1. RuMo₄ (space group I4/m, no. 87): r2SCAN meta-GGA formation energy 0.1 eV/atom
2. wurtzite CdTe (space group P6₃mc, no. 186), (11-20) plane strained biaxially by +3%, remaining dimensions unchanged: PBEsol+D3(BJ) wavenumber of the lowest-lying optical phonon at the Brillouin zone centre (negative if imaginary) 28.23 cm-1
3. BiInRb₂I₆ (space group R-3, no. 148), (11-20) plane strained biaxially by -2.4%: GGA-PBEsol calculated E_g^dir 0.645 eV
4. AlAsO₄ (space group Fd-3m, no. 227): GGA-PBEsol electron band mass 0.34 m₀
5. Ga8P3As4Sb (space group Pm): r2SCAN meta-GGA hole eff. mass (directional harmonic avg.) 0.172 m₀
6. Al₆Si₅ (space group R-3c, no. 167), (0001) plane strained biaxially by -0.8%: GGA-PBEsol wavenumber of the lowest-lying optical phonon at the Brillouin zone centre (negative if imaginary) 57.70 cm-1
7. Cu₅ZrP (space group P4/mmm, no. 123), cell parameters taken from ZrIr₅P: GGA-PBEsol DOS near E_F (about ±0.2 eV) 0.700 states/eV per atom
8. ZnBaOS (space group P6₃mc, no. 186): GGA-PBEsol wavenumber of the lowest-lying optical phonon at the Brillouin zone centre (negative if imaginary) 50.02 cm-1, ⟨ε_∞⟩ 5.142, orientationally averaged refractive index in the long-wavelength limit 2.268, signed birefringence (n_ε − n_ω) -0.237
9. ZnSrOTe (space group P6₃mc, no. 186): MS0 formation energy -1.7 eV/atom
10. BeO₂ (space group Pa-3, no. 205), (001) plane strained biaxially by -1%: r2SCAN meta-GGA calculated band-gap energy 4.9 eV
11. CrInCaF₆ (space group P312, no. 149): DFT-LDA calculated band-gap energy 1.7 eV
12. Cd₇Se₅Te₂ (space group R-3m, no. 166): r2SCAN meta-GGA wavenumber of the lowest-lying optical phonon at the Brillouin zone centre (negative if imaginary) 24.46 cm-1
13. ordered CsMgP₀.₅As₀.₅ (space group P4mm, no. 99): LDA (VWN) calculated E_g^dir 1.205 eV
14. Cd4HgSSe4 (space group R3m), +1.6% biaxial strain in the (0001) plane, other dimensions held: DD-r2SCANH calculated E_g^dir 1.081 eV
15. TiSn₂O₄ (space group P4₂/mbc, no. 135): r2SCAN meta-GGA calculated band-gap energy 1.2 eV; vs lab value: optical gap = 1.5 eV (roughly, the onset of the photovoltage, at an unstated temperature, by surface photovoltage spectroscopy, on a powder)
16. SnPb₅S₅Te (space group P3m1, no. 156): MACE-MPA-0 (machine-learned potential) wavenumber of the lowest-lying optical phonon at the Brillouin zone centre (negative if imaginary) 16.58 cm-1
17. Au₂Pt₃PdHf₂ (space group C222, no. 21): r2SCAN meta-GGA DOS near E_F (about ±0.4 eV) 0.275 states/eV per atom, maximum zone-centre phonon frequency ω_max of the modelled cell 177.8 cm-1, excess enthalpy over a mechanical mixture of I4/mmm HfPd₂Au and I4/mmm HfPt₂Au -8.550 meV per atom
18. InPbCsCl₆ (space group P312, no. 149), uniaxial ε_[11-20] = -2.4%, ε_⊥ = 0: HSE06 hybrid DFT mean nearest-neighbor separation 2.676 angstrom, shortest center-to-vertex distance in the Pb coordination polyhedron 2.880 angstrom, distance from lead to the furthest atom in its first coordination sphere 2.903 angstrom
19. BaGe₂ (space group P-3m1, no. 164): GGA-PBEsol wavenumber of the lowest-lying optical phonon at the Brillouin zone centre (negative if imaginary) 104.1 cm-1
20. La₂CuSiAl₆ (space group P4mm, no. 99): r2SCAN meta-GGA ρ_ab (phonon-limited, 300 K) 58.38 μΩ cm, phonon-limited electrical resistivity ρ_c at 300 K 47.86 μΩ cm, electron-phonon coupling strength λ 0.739, mean free path of electrons at 300 K 3.430 nm
21. ZnScRbBrCl₅ (space group P1, no. 1): HSE06 hybrid DFT formation energy -1.9 eV/atom
22. Ca₂N₂Cl (space group C2/c, no. 15): GGA-PBEsol DOS near E_F (about ±0.2 eV) 0.387 states/eV per atom, Voigt–Reuss–Hill shear modulus 28.72 GPa, E_Hill 73.55 GPa, polycrystalline Poisson's ratio ν (Hill average) 0.280, longitudinal sound velocity v_l (polycrystalline) 5.689 km/s, speed of sound (shear waves, polycrystal) 3.143 km/s
23. Mo₆WCo (space group C2/m, no. 12): r2SCAN meta-GGA (remark: not the ground state) DOS near E_F (about ±0.4 eV) 0.640 states/eV per atom, spin polarization ratio near the Fermi energy -0.14 %, maximum zone-centre phonon frequency ω_max of the modelled cell 264.6 cm-1, largest single-site spin moment (m_max) 1.898 μ_B
24. ordered ZnSe₀.₂₅Te₀.₇₅ (space group Amm2, no. 38): PET-OMAD-S (machine-learned potential) wavenumber of the lowest-lying optical phonon at the Brillouin zone centre (negative if imaginary) 41.14 cm-1, lattice thermal conductivity at 300 K, averaged over x, y and z 10.82 W m⁻¹ K⁻¹, lattice thermal conductivity (κ_xx + κ_yy + κ_zz)/3 at 300 K with one isotope per element 11.20 W m⁻¹ K⁻¹
25. ScIn₃O₆ (space group R-3, no. 148), cell parameters taken from Y₃ScO₆: r2SCAN meta-GGA mean nearest-neighbor separation 2.166 angstrom, average distance from the In site to its 6 nearest neighbors 2.271 angstrom
26. Ga₂Zn₂S₅ (space group P-3m1, no. 164): DD-r2SCANH calculated E_g^dir 2.595 eV
27. NbSe₂ (space group R-3m, no. 166): DFT-LDA V/N 21 Å3/atom; vs lab value: NbSe2 (P-6m2): volume = 22.24 Å³/atom (diffraction)
28. InAl₂Co₄Mn (space group Pmmm, no. 47): HSE06 hybrid DFT calculated band-gap energy 0.0 eV
29. NiSrSiGe₂ (space group Fmm2, no. 42): LDA (VWN) DOS near E_F (about ±0.4 eV) 0.351 states/eV per atom
30. monoclinic Ga2S3 (space group Cc): SevenNet-0 (machine-learned potential) V/N 23 Å3/atom; vs lab value: volume = 21.34 Å³/atom (294 K, diffraction)
31. LaTaO4 (space group Cmc21), -1.5% biaxial strain in the (100) plane: HSE06 hybrid DFT a-axis length 3.970 angstrom, b-axis length 14.58 angstrom, length of lattice vector c 5.551 angstrom, mass per unit volume 7.938 g/cc, mean nearest-neighbor separation 2.010 angstrom, shortest center-to-vertex distance in the La coordination polyhedron 2.361 angstrom; vs lab value: LaTaO4 (Cmc21): a = 3.935, b = 14.757, c = 5.633 Å (diffraction, on the paper's own axes)
32. Ba3Ti2S6 (space group I4/mmm), +0.5% biaxial strain in the (001) plane: r2SCAN meta-GGA (remark: doubtful) V/N 26 Å3/atom